Computed values

formula & symmetry & case & functional & result & lab value \\
\hline
plumboselite (Pb3SeO5) & Cmc21 & - & HSE06 & calculated largest gap near EF 3.578 eV; calculated E_LUMO − E_HOMO 3.578 eV & - \\
Ba3Hf2O7 & I4/mmm & - & HSE06 & calculated largest gap near EF 5.156 eV; calculated E_LUMO − E_HOMO 5.156 eV & - \\
Mg3GaAlN4 & Cc, monoclinic & neutral Ga on the Al site, 36 atoms/cell & SCAN+rVV10 & calculated largest gap near EF 2.487 eV; calculated E_LUMO − E_HOMO 2.487 eV & - \\
ordered HgS0.5Se0.5 & I-42d, tetragonal & - & HSE06 & calculated largest gap near EF 0.277 eV; calculated E_LUMO − E_HOMO 0.277 eV & - \\
MnGa2S3Te & P1, triclinic & neutral Ga vacancy defect (site 1 of 2), 35 atoms/cell & HSE06 & calculated largest gap near EF 1.206 eV; calculated E_LUMO − E_HOMO 0.400 eV; net μ_spin per cell 24 μB; maximum site-projected spin moment 4.478 μB & - \\
Pb2PdCl6 & P2_1/c, monoclinic & - & HSE06 & calculated largest gap near EF 2.983 eV; calculated E_LUMO − E_HOMO 2.983 eV & - \\
Sc2GaAl3N6 & P4mm & Ti substituting for Sc (site 1 of 2), 1 in 8 & r2SCAN & calculated largest gap near EF 0.723 eV; calculated E_LUMO − E_HOMO 0.000 eV & - \\
Cs2Hg3I8 & P1 & - & TM & calculated largest gap near EF 1.917 eV; calculated E_LUMO − E_HOMO 1.917 eV & - \\
scheelite-type calcium molybdate & - & Al substitutional on Mo, 12.5% Al-doped & PBEsol & calculated largest gap near EF 2.709 eV; calculated E_LUMO − E_HOMO 0.211 eV & undoped CaMoO4 (I41/a): band gap = 4.76 eV (single crystal, optical absorption edge) \\
MgCdZn6O8 & P3m1, trigonal & neutral O vacancy defect (site 3 of 4), 32 atoms/cell & r2SCAN+D3(BJ) & calculated largest gap near EF 1.277 eV; calculated E_LUMO − E_HOMO 1.277 eV & - \\
Mg2AgAlS4 & I-42m, tetragonal & Fe substitutional on Mg, substitution level 1/16 & HSE06+SOC & calculated largest gap near EF 3.343 eV; calculated E_LUMO − E_HOMO 3.343 eV; net μ_spin per cell 3.997 μB; maximum site-projected spin moment 3.571 μB; magnitude of the largest atomic orbital magnetic moment 0.141 μB & - \\
K2SrTa2O7 & I4/mmm & F substituting for O (site 1 of 3), 1 in 14 & r2SCAN & calculated largest gap near EF 2.998 eV; calculated E_LUMO − E_HOMO 0.000 eV & K2SrTa2O7 (I4/mmm): optical gap = 3.8 eV (roughly, at an unstated temperature, by diffuse reflectance, on a powder) \\